Simulation summary

HSE06 gives ordered PbSe0.8Te0.2 (R3m) a theoretical smallest direct gap of 2.130 eV and a hole effective mass (harmonic mean over directions) of 0.959 m₀. DD-r2SCANH gives Rb2SBr4I2 (C2/m) a theoretical smallest direct gap of 2.359 eV. r2SCAN predicts that TiOsTe (F-43m) has a theoretical smallest direct gap of 0.870 eV. LDA predicts that NaCaCdInBr6 (R3) has a theoretical smallest direct gap of 2.537 eV. HSE06 gives Ag3As11 (Cm) (+2% biaxial strain in the (001) plane) a theoretical smallest direct gap of 1.363 eV and a strain-induced change in total energy of 4.331 meV/atom. CAM-B3LYP gives ordered Ge0.5Sn0.5O2 (Pmmm) a theoretical smallest direct gap of 5.851 eV. LDA predicts that ordered Mg0.4Cd0.6Se (R-3m) (+1.8% shear strain between [1-100] and [11-20]) (remark: doubtful: the gap is so narrow that the bands may be crossed or inverted) has a theoretical smallest direct gap of 0.430 eV. r2SCAN gives GaAlAsSb (P3m1) (-3.6% biaxial strain in the (0001) plane) a theoretical smallest direct gap of 0.824 eV. HSE06 gives beta-AgAlO2 (-2.4% biaxial strain in the (001) plane) a theoretical smallest direct gap of 2.625 eV. HSE06 gives wurtzite GaP (at 1 GPa) a theoretical smallest direct gap of 2.235 eV. Experimentally, GaP (P63mc) has a band gap of 2.19 eV (nanostructure, film, 10 K, photoluminescence excitation). HSE06 gives monoclinic Cu2GeS3 (+0.5% biaxial strain in the (010) plane) a theoretical smallest direct gap of 1.316 eV, a strain-induced change in total energy of 0.420 meV/atom and a mean in-plane stress σ_∥ (positive = tensile) of 0.723 GPa. When unstrained Cu2GeS3 (Cc) is measured, the band gap is 1.59 eV (exciton photoluminescence). HSE06 predicts that chalcopyrite CuGaTe2 (-0.75% uniaxial strain along [001]) has a theoretical smallest direct gap of 1.325 eV, a strain-induced change in total energy of 0.224 meV/atom and an axial stress under uniaxial loading (tensile positive) of -0.351 GPa. Experimentally, unstrained CuGaTe2 (chalcopyrite, I-42d) has a band gap of 1.23 eV. mTASK gives CaO (P63/mmc) a theoretical smallest direct gap of 6.322 eV. When CaO (NaCl type, Fm-3m) is measured, the smallest direct gap is 6.88 eV (single crystal, 2 K, direct gap at X point). revPBE0 gives Si2SeS2 (Cc) a theoretical smallest direct gap of 3.664 eV. HSE06 gives Ba4P2IBr (P2/m) a theoretical smallest direct gap of 1.964 eV. HSE06 predicts that Na2Li2CaP2 (R-3m) (-2.4% uniaxial strain along [1-100]) has a theoretical smallest direct gap of 1.956 eV. HISS+SOC gives InGa4As5 (I-4) a theoretical smallest direct gap of 1.335 eV. Experiment gives Ga0.8In0.2As (alloy, F-43m) a band gap of 1.13 eV (film, 300 K, direct, epitaxial single crystal on (100) GaAs, n = 1e17 to 1e18 cm-3, electroreflectance). HISS+SOC predicts that CaCd2ZnO4 (Imma) has a theoretical smallest direct gap of 2.872 eV. HSE06 gives RbCdInF6 (P312) a theoretical smallest direct gap of 6.538 eV. OFR2 gives Cd2SnGeP4 (I-4) (+1.2% biaxial strain in the (100) plane) a theoretical smallest direct gap of 0.712 eV. HSE06 predicts that In2Al4AsSb5 (P3m1) has a theoretical smallest direct gap of 0.460 eV and a hole effective mass (harmonic mean over directions) of 0.167 m₀. PBE0 gives Al2SiS (I-42d) (-1% uniaxial strain along [100]) a theoretical smallest direct gap of 2.816 eV. ωB97X gives Na2CuAg3Cl6 (C2) (-3.6% biaxial strain in the (100) plane, other dimensions held) a theoretical smallest direct gap of 7.570 eV. PBE0 gives anatase HfO2 a theoretical smallest direct gap of 7.123 eV. In the lab, HfO2 (phase not stated) shows a smallest direct gap of 5.9 eV. N12-SX predicts that Pb4CdS5 (I4/m) has a theoretical smallest direct gap of 1.667 eV. HSE06+D3(BJ) predicts that WMo2S4Te2 (Cm) (+2% uniaxial strain along [010]) has a theoretical smallest direct gap of 1.692 eV. MGGAC gives MgSc2HfO6 (R3) a theoretical smallest direct gap of 5.474 eV. GW (G0W0@r2SCAN) gives KNaTl2I4 (P2/m) (+3% uniaxial strain along [100], other dimensions held) a theoretical smallest direct gap of 4.511 eV. HSE06 gives Ag3In2GaO6 (C2/m) a theoretical smallest direct gap of 1.797 eV. HSE06 gives In4GaP3Sb2 (Imm2) a theoretical smallest direct gap of 0.421 eV and a hole effective mass (harmonic mean over directions) of 0.101 m₀. HSE06 gives SnCdS2 (C2) (on the lattice of SnHgS2) a theoretical smallest direct gap of 1.711 eV. MS2 predicts that NaCaLuF6 (P3) has a theoretical smallest direct gap of 7.536 eV.